1. Ga2As2H2ICl (space group P3m1, #156): HSEsol calculated minimum direct band gap 1.30 eV, calculated band gap including spin-orbit coupling 0.96 eV, density ρ 4.14 g/cm³, formation energy ΔEcp relative to the most competing phases 24 meV per atom
2. Ba4Ru3O15 (space group Cmc2_1, #36): HSE calculated minimum direct band gap 1.71 eV
3. MgZnS2 (space group P-4m2, #115): HSE calculated minimum direct band gap 3.82 eV
4. PrBO3 (space group P-1): HSE (remark: 4f levels left out) calculated minimum direct band gap 6.81 eV
5. Ba5PrCoHf5O18 (space group R3, #146): HSE (remark: 4f levels left out) calculated minimum direct band gap 4.63 eV, calculated band gap including spin-orbit coupling 4.57 eV
6. LiAlW2N4 (space group P-3m1): HSE calculated minimum direct band gap 1.36 eV, calculated band gap including spin-orbit coupling 0.94 eV
7. Ru2ZnIn4Sn (space group P42/m): HSE calculated minimum direct band gap 0.90 eV, density ρ 8.15 g/cm³, formation energy ΔEcp relative to the most competing phases 5 meV per atom
8. IrPTe (space group P213): HSE calculated minimum direct band gap 2.24 eV
9. Be3Al2Th3O12 (space group Ia-3d, #230): HSE calculated minimum direct band gap 4.54 eV, calculated band gap including spin-orbit coupling 4.47 eV
10. GaSeCl (space group Pnnm, #58): HSE06+D3 calculated minimum direct band gap 3.76 eV, calculated band gap including spin-orbit coupling 3.65 eV, density ρ 4.15 g/cm³, formation energy ΔEcp relative to the most competing phases -33 meV per atom; vs experiment: GaSeCl (phase not stated): density 3.54 g/cm³
11. Rb3LiBr4 (space group Pmmn, #59): HSE calculated minimum direct band gap 5.36 eV
12. Sc2GaS4 (space group R-3m, #166): r²SCAN calculated minimum direct band gap 1.47 eV
13. KHTe (space group Pbca, #61): HSE06+D3 calculated minimum direct band gap 3.33 eV, density ρ 3.28 g/cm³, formation energy ΔEcp relative to the most competing phases 91 meV per atom
14. CaO2 (space group P3_121, #152): HSE calculated minimum direct band gap 5.85 eV
15. RuOCl2 (space group Immm, #71): HSE06+D3 calculated minimum direct band gap 2.09 eV, density ρ 4.32 g/cm³, formation energy ΔEcp relative to the most competing phases -27 meV per atom
16. Zr4O7(O2) (space group P1): HSE calculated minimum direct band gap 5.11 eV
17. AuVS2 (space group P63/mmc): HSE calculated minimum direct band gap 0.34 eV
18. Rb6PdGe2S8 (space group C2/m): HSE calculated minimum direct band gap 2.85 eV, calculated band gap including spin-orbit coupling 2.73 eV
19. orthorhombic Bi4Ti3O12 (space group Aea2, #41): HSE calculated minimum direct band gap 4.10 eV, calculated band gap including spin-orbit coupling 3.51 eV, density ρ 7.90 g/cm³, formation energy ΔEcp relative to the most competing phases 2 meV per atom; vs experiment: band gap 3.33 eV (orthorhombic layered perovskite (Aurivillius), powder, UV-vis diffuse reflectance spectroscopy), density 7.85 g/cm³ (orthorhombic)
20. Zn2GeSiP4 (space group I-4, #82): HSE calculated minimum direct band gap 2.09 eV, density ρ 3.76 g/cm³, formation energy ΔEcp relative to the most competing phases 0 meV per atom
21. Li3UO3N (space group Imm2): HSE calculated minimum direct band gap 3.31 eV
22. PbMo6O12 (space group R-3, #148): HSE calculated minimum direct band gap 1.81 eV
23. layered LiCoO2 (space group R-3m): r²SCANh calculated minimum direct band gap 3.49 eV, density ρ 5.16 g/cm³, formation energy ΔEcp relative to the most competing phases -66 meV per atom; vs experiment: density 5010 kg/m³, or 5.01 g/cm³ (298 K)
24. CsMoOBr3F2 (space group P-1, #2): HSE calculated minimum direct band gap 1.70 eV